Calculations on WB6O12 (R-3, No. 148) (temperature: 300) with hybrid DFT (HSE06) yield a lattice part of the thermal conductivity parallel to c at room temperature (Boltzmann transport theory, HSE06 hybrid DFT) of 2.06 W/mK.
Calculations on yttrium orthovanadate (I4_1/amd, No. 141) (temperature: 300) with hybrid DFT (HSE06) yield a lattice part of the thermal conductivity parallel to c at room temperature (Boltzmann transport theory, HSE06 hybrid DFT) of 11.39 W/mK. In experiments on it, the thermal conductivity is 12.1 W/(m K) (along c, 295 K, quasi-one-dimensional flash method).
Calculations on corundum (alumina) (temperature: 300, grain: 20) with hybrid DFT (HSE06) yield a lattice part of the thermal conductivity parallel to c at room temperature (Boltzmann transport theory, HSE06 hybrid DFT) of 38.60 W/mK. When it is measured, the thermal conductivity is 35 W/(m K) (α (sapphire), single crystal, along c).
With hybrid DFT (HSE06), we obtain for G-type lanthanum disilicate (temperature: 300) a lattice part of the thermal conductivity parallel to c at room temperature (Boltzmann transport theory, HSE06 hybrid DFT) of 1.50 W/mK.
With hybrid DFT (HSE06), we obtain for CaSi2B2O8 (P-3) (temperature: 300) a lattice part of the thermal conductivity parallel to c at room temperature (Boltzmann transport theory, HSE06 hybrid DFT) of 7.91 W/mK.
Calculations on ordered In0.2Ga0.8N (I-4m2, No. 119) (temperature: 300) with hybrid DFT (HSE06) yield a lattice part of the thermal conductivity parallel to c at room temperature (Boltzmann transport theory, HSE06 hybrid DFT) of 59.13 W/mK. When In0.2Ga0.8N (alloy, P63mc) is measured, the thermal conductivity is 4.7 W/(m K) (film, doped, 125 nm, along c, 295 K, time-domain thermoreflectance).
With hybrid DFT (HSE06), we obtain for CuTaO3 (R-3c, No. 167) (temperature: 300) a lattice part of the thermal conductivity parallel to c at room temperature (Boltzmann transport theory, HSE06 hybrid DFT) of 6.19 W/mK.
Calculations on TlCuO (P21/c) (temperature: 300) with hybrid DFT (HSE06) yield a lattice part of the thermal conductivity parallel to c at room temperature (Boltzmann transport theory, HSE06 hybrid DFT) of 0.27 W/mK.